Calculated properties

## D019 Fe₃Ga, -0.8% uniaxial strain along [0001]
DFT (LDA) results
volume per atom: 10.9 Å^3/atom
expt.: unstrained Fe3Ga (Pm-3m): volume 12.67 Å³/atom (diffraction)

## rhombohedral BaAu₃ (R-3m)
PET-OMat-S (machine-learned potential) results
polycrystalline shear modulus in the Voigt-Reuss-Hill approximation: 17.35 GPa
polycrystalline Young's modulus (Hill): 47.01 GPa
single-crystal elastic constant C11: 102.3 GPa
single-crystal elastic constant C12: 64.20 GPa
single-crystal elastic constant C13: 22.29 GPa
single-crystal elastic constant C33: 80.30 GPa

## orthorhombic TiNbRu₃Ga (Amm2), +3% uniaxial strain along [001]
PET-OMat-S (machine-learned potential) results
elastic strain energy: 8.760 meV/atom
axial stress under uniaxial loading (tensile positive): 6.301 GPa

## orthorhombic SiSSe (Cmmm)
DFT (LDA) results
theoretical Eg: 1.81 eV

## orthorhombic Hg₃ZnS₂Te₂ (Pmm2)
optB88-vdW results
remark: without LO-TO splitting
ω_max(Γ): 256 1/cm

## rhombohedral CsTl₂BiF₆ (R3)
DFT-HSE06 results
theoretical Eg: 5.25 eV

## orthorhombic Mn₄GaAl (Cmmm)
PET-OMat-S (machine-learned potential) results
remark: without LO-TO splitting
ω_max(Γ): 367 1/cm

## InGaO3 (Cmc21), +0.75% uniaxial strain along [100]
HSE06+D3(BJ) results
theoretical Eg: 3.35 eV
expt.: unstrained InGaO3 (β-Ga2O3 type, C2/m): band gap 3.3 eV (approximate)

## tetragonal CdCoOS (P4/nmm)
DFT-r2SCAN results
remark: doubtful
volume per atom: 16.0 Å^3/atom

## monoclinic Cs₂NaInI₄ (P2/m), +3% biaxial strain in the (001) plane, other dimensions held
DFT-PBEsol results
elastic strain energy: 6.529 meV/atom
⟨σ∥⟩ (tension positive): 0.720 GPa

## trigonal Mg₂Cu₃Sb (P-3m1)
DFT (LDA) results
density of states N(E) averaged over approximately EF ± 0.2 eV: 0.293 states/eV per atom

## monoclinic Y₂ScAlO₆ (C2/m)
DFT-HSE06 results
remark: doubtful: the cell and its end members may not have kept one structure
alloy formation enthalpy from the Imma parent compounds YScO₃ and YAlO₃: 18.42 meV/atom

## trigonal LiSrCuF₆ (P312), +0.75% uniaxial strain along [1-100]
PBEsol+DMFT results
largest paramagnetic-state d-shell local moment at long times: 1.791 Bohr magnetons
max. instantaneous d moment: 1.839 Bohr magnetons

## cubic Rb₃AuO (Pm-3m), on the lattice of K3AuO
DFT (LDA) results
density of states N(E) averaged over approximately EF ± 0.2 eV: 0.453 states/eV per atom

## hexagonal Nb₂W₃C₂N₃ (P-6m2)
DFT-PBEsol results
formation enthalpy: -0.58 eV/atom

## trigonal ZnSiN₂ (P3m1), at 9 GPa
r2SCAN0 results
theoretical direct band gap: 3.325 eV

## orthorhombic Cu₂CdSnSe₂Te₂ (Fmm2)
PET-OMAD-S (machine-learned potential) results
compression modulus: 54 GPa

## cubic LiGaC (F-43m)
PET-OMat-S (machine-learned potential) results
remark: without LO-TO splitting
ω_max(Γ): 516 1/cm

## trigonal GeSi₂ (P-3m1), +1.5% biaxial strain in the (0001) plane
DFT-r2SCAN results
volume per atom: 21.4 Å^3/atom

## orthorhombic Hf₂Mo (Cmcm)
DFT-r2SCAN results
wavenumber of the lowest-lying optical phonon at the Brillouin zone centre (negative if imaginary): 71.27 1/cm

## tetragonal Cs₂Sr₂PBi (P4mm)
DFT-PBEsol results
Debye temperature from elastic constants: 127.8 K

## zinc-blende ZnSe, at 1 GPa
DFT-r2SCAN results
remark: without LO-TO splitting
ω_max(Γ): 210 1/cm
expt.: ZnSe (zinc blende, F-43m) at ambient pressure: highest zone-centre phonon 205 cm⁻¹ (powder, 300 K, Raman scattering)

## tetragonal ZrNi₆Al (P4/mmm)
MACE-MPA-0 (machine-learned potential) results
formation enthalpy: -0.44 eV/atom

## tetragonal Ag₂NiAl₃ (P4/mmm)
DFT-HSE06 results
wavenumber of the lowest-lying optical phonon at the Brillouin zone centre (negative if imaginary): 62.10 1/cm

## Rh2CdSn3 (Fmmm)
mBEEF results
formation enthalpy: -0.25 eV/atom

## orthorhombic BaSrSc₄In₂Ga₂ (Amm2)
DFT-PBEsol results
Debye temperature from elastic constants: 239.3 K

## monoclinic Al₄GaNPAs₃ (Cm)
DFT-r2SCAN results
remark: without LO-TO splitting
ω_max(Γ): 692 1/cm

## rhombohedral Sr₄N₂HCl (R-3m)
DFT-PBEsol results
effective mass of electrons: 0.82 m0

## A15 Ti₃Pt, +4.5% shear strain between [001] and [110]
DFT-r2SCAN results
mean nearest-neighbour distance: 2.573 angstrom
shortest Ti–X distance (X in the first shell): 2.511 angstrom
maximum first-shell bond length around titanium: 3.127 angstrom

## MgTiIrTl (F-43m)
DFT-HSE06 results
theoretical Eg: 1.07 eV

## cubic CdTe, -1.6% uniaxial strain along [110]
DFT-HSE06 results
remark: without LO-TO splitting
ω_max(Γ): 138 1/cm
expt.: unstrained CdTe (F-43m): highest zone-centre phonon 141 cm⁻¹ (Raman scattering)

## cubic VCu₃ (Pm-3m), on the lattice of VIr3
optB88-vdW results
density of states N(E) averaged over approximately EF ± 0.2 eV: 0.639 states/eV per atom
mean magnitude of the group velocity on the Fermi surface: 3.789 10⁵ m/s
spin polarization ratio near the Fermi energy: -1.65 %
max. atomic spin moment ms: 2.293 Bohr magnetons